Simulation summary

When the (010) surface of FeCo (space group Cmmm) (12.1 Å film) is calculated with PBE, the mean distance to the nearest neighbour is 2.426 Å, the distance between the film's outermost nuclei is 10.19 Å and the shortest distance between two atoms is 2.380 Å.
When Sc6Ga2BAl3N12 (space group P31m) is calculated with SevenNet-0 (machine-learned potential), the transverse speed of sound in a polycrystal is 3.828 km/s and the elastic Debye temperature is 555.2 K.
When lithium-site sodium in cubic LiH (space group Fm-3m) (1/27 substitution) is calculated with PBEsol, the substitution energy is 0.93 eV.
We ran AM05 on magnesium-site cadmium in hexagonal MgGa3 (space group P63/mmc) (1/6 substitution) (remark: doubtful: it includes the strain energy of another functional's geometry) and found that its substitution energy is 0.64 eV.
We ran PBE on orthorhombic PdPtSn8 (space group C222) and found that its theoretical band gap is 0.00 eV.
We ran PBE on a pyrite-type GeO2(001) slab (thickness t = 9.5 Å) and found that its mean distance to the nearest neighbour is 1.816 Å, its distance between the film's outermost nuclei is 9.195 Å and its shortest distance between two atoms is 1.736 Å.
When orthorhombic ordered GaAs0.2Sb0.8 (space group Imm2) is calculated with PBE (remark: doubtful), the shear modulus (Hill average) is 30.47 GPa, the Young's modulus (Hill average) is 75.23 GPa, the Poisson's ratio (Hill average) is 0.234, the Vickers hardness (empirical estimate) is 4.601 GPa, the longitudinal speed of sound in a polycrystal is 4.082 km/s and the transverse speed of sound in a polycrystal is 2.404 km/s.
We ran PBE on the (110) surface of YAuPb (space group F-43m) (11.9 Å film) and found that its work function is 3.94 eV.
When a neutral bismuth antisite on the antimony site in a sheet of BiSbSeTe2 (20 atoms per supercell) is calculated with PBE, the theoretical widest gap near the Fermi level is 0.761 eV and the theoretical gap between filled and empty levels is 0.761 eV.
We ran PBE on tetragonal BaSnTi2O6 (space group I4mm) and found that its volume is 14.6 Å³/atom.
When MoAlB MAB phase is calculated with PBEsol, the volume is 11.5 Å³/atom. Experimentally, MoAlB (Cmcm) has a volume of 11.61 Å³/atom (diffraction).
When a hexagonal Fe3Ge(0001) slab (thickness t = 8.3 Å) is calculated with PBEsol, the surface energy is 1.88 J/m2.
When cubic ordered GeTe0.75S0.25 (space group Pm-3m) is calculated with RPBE (remark: doubtful: the cell and its end members may not have kept one structure), the energy of mixing from GeS and GeTe in the Fm-3m structure is 63.95 meV/atom.
We ran MACE-MPA-0 (machine-learned potential) on a tetragonal CeRuPO(100) slab (space group P4/nmm) (thickness t = 4.0 Å) and found that its surface energy is 1.26 J/m2.
When tellurium-site phosphorus in trigonal MgZn3S3Te (space group P3m1) (1/4 substitution) is calculated with PBEsol, the substitution energy is 0.36 eV.
We ran MACE-MPA-0 (machine-learned potential) on an orthorhombic ordered GaP0.4As0.6(100) slab (space group Imm2) (thickness t = 7.9 Å) and found that its surface energy is 0.61 J/m2.
We ran SevenNet-0 (machine-learned potential) on hexagonal MnB2 (space group P6/mmm) (remark: not the ground state) and found that its volume is 7.5 Å³/atom. Measurements on MnB2 (P6/mmm) find a volume of 7.92 Å³/atom (diffraction).
We ran HSE06@PBE on rhombohedral Y2AlGaO6 (space group R-3) and found that its theoretical band gap is 6.40 eV.
When a neutral silicon vacancy (site 6 of 6) in monoclinic Ge3Si3C (space group Cm) (28 atoms per supercell) is calculated with GFN1-xTB (tight binding), the density of states within about 0.4 eV of the Fermi level is 0.297 states/eV per atom.
When a NiAs-type ZrTe(11-20) slab (space group P63/mmc) (thickness t = 3.7 Å) is calculated with PBE, the mean distance to the nearest neighbour is 2.934 Å, the distance between the film's outermost nuclei is 2.884 Å and the shortest distance between two atoms is 2.934 Å.
When a Bh CoPt(11-20) slab (thickness t = 5.4 Å) is calculated with LDA, the work function is 5.33 eV.
We ran PBE on Sb substituting for Zr in ZrSiO4 (space group Imm2) (under -1.5% of biaxial strain in the (110) plane (on the ordered crystal's own axes), 25% Sb) and found that its net spin moment of the cell is 1 μB and its largest spin moment on one atom is 0.186 μB.
When the (11-20) surface of NiAl3 (space group R-3m) (4.3 Å film) is calculated with r2SCAN+rVV10, the density of states within about 0.2 eV of the Fermi level is 0.644 states/eV per atom.
When the (001) surface of LuNbO4 (space group P2/c) (5.2 Å film) is calculated with PBEsol, the electron affinity is 3.35 eV.